Computed values

We ran DFT (PBEsol) on LiAlGe in P4/nmm and found that its formation energy is -0.24 eV/atom. We ran DFT (PBE) on Ru3Ag in I4/mmm, No. 139 and found that its formation energy is 0.55 eV/atom. When SnZrS4 in I-4, No. 82 is calculated with PET-OMAD-S (machine-learned potential), the formation energy is -0.73 eV/atom. We ran PET-MAD-S 1.6 (machine-learned potential) on TaMo2CN2 in P3m1 and found that its formation energy is -0.59 eV/atom. We ran DFT-LDA on InScN2 in P-4m2, No. 115 and found that its formation energy is -1.09 eV/atom. We ran DFT-LDA on NbZrCN in I4_1md, No. 109 and found that its formation energy is -1.28 eV/atom. When Sn3PbTe4 in Pm-3m is calculated with r2SCAN meta-GGA (remark: doubtful: it includes the strain energy of another functional's geometry), the formation energy is -0.31 eV/atom. We ran r2SCAN meta-GGA on wurtzite BP in P6_3mc, No. 186 and found that its formation energy is -0.48 eV/atom. As measured, BP (cubic, F-43m) has a formation enthalpy of -27.6 kcal/mol (298 K). We ran DFT (PBEsol) on BaPb2As2 in P-3m1 and found that its formation energy is -0.42 eV/atom. We ran PET-OMAD-S (machine-learned potential) on Hf2MgB6 in R-3m and found that its formation energy is -0.73 eV/atom. When TiWPtCu in P4mm is calculated with PET-OMAD-S (machine-learned potential), the formation energy is -0.20 eV/atom. When CuRhWTi in P4mm, No. 99 is calculated with DFT (PBE) (remark: doubtful: it includes the strain energy of another functional's geometry), the formation energy is -0.13 eV/atom. We ran DFT (PBE) on rock-salt TaC in Fm-3m and found that its formation energy is -0.65 eV/atom. In the lab, it shows a formation enthalpy of -0.7467 eV/atom (compiled thermochemical value). We ran RPBE on Ir3Cu in Pm-3m, No. 221 (remark: doubtful: it includes the strain energy of another functional's geometry) and found that its formation energy is 0.24 eV/atom. We ran r2SCAN meta-GGA on SrCd2Sb2 in P-3m1 and found that its formation energy is -0.65 eV/atom. When YC6 in Pm-3m is calculated with DFT-LDA, the formation energy is 2.02 eV/atom. When ilmenite CdSnO3 in R-3 is calculated with DFT-LDA, the formation energy is -1.72 eV/atom. When ScTi2N in P6_3/mmc, No. 194 is calculated with r2SCAN meta-GGA, the formation energy is -0.97 eV/atom. When ReW3 in P4_2/mmc, No. 131 is calculated with MACE-MPA-0 (machine-learned potential), the formation energy is 0.16 eV/atom. We ran r2SCAN meta-GGA on LiK3Br4 in Pm-3m, No. 221 and found that its formation energy is -1.94 eV/atom. When TaHfN2 in P-3m1, No. 164 is calculated with DFT (PBEsol), the formation energy is -1.26 eV/atom. When HfZrCN in P4/mmm is calculated with DFT (PBEsol), the formation energy is -1.48 eV/atom. When Ta3Sb in Pm-3n, No. 223 is calculated with MS2, the formation energy is -0.19 eV/atom. We ran r2SCAN meta-GGA on InBiAu in F-43m, No. 216 and found that its formation energy is -0.07 eV/atom. We ran DFT (PBEsol) on WNbC in Pmn2_1, No. 31 and found that its formation energy is -0.38 eV/atom. When NiRuSi2 in P4/mmm, No. 123 is calculated with DFT-LDA (remark: doubtful: it includes the strain energy of another functional's geometry), the formation energy is -0.55 eV/atom. We ran DFT (PBEsol) on Al2In2P3As in P3m1, No. 156 and found that its formation energy is -0.33 eV/atom. When Ti2NbMoN4 in Cmmm is calculated with DFT (PBEsol), the formation energy is -1.32 eV/atom. We ran MACE-MPA-0 (machine-learned potential) on MnV in Pm-3m, No. 221 and found that its formation energy is -0.32 eV/atom. We ran DFT (PBEsol) on Ti4CN3 in Pm-3m, No. 221 and found that its formation energy is -1.73 eV/atom. We ran PET-OMat-S (machine-learned potential) on Re3Ta2 in R-3m, No. 166 and found that its formation energy is -0.19 eV/atom. When AlLa2Cu3O6 in C2/m, No. 12 is calculated with SevenNet-l3i5 (machine-learned potential), the formation energy is -2.15 eV/atom.